How well do first-principles methods describe C10H17ON (P1)?

### Volume
| source | value | notes |
|---|---|---|
| r²SCAN+rVV10 | 7.95 Å³/atom | calculated |
| experiment | 8.70 Å³/atom | 298 K, diffraction |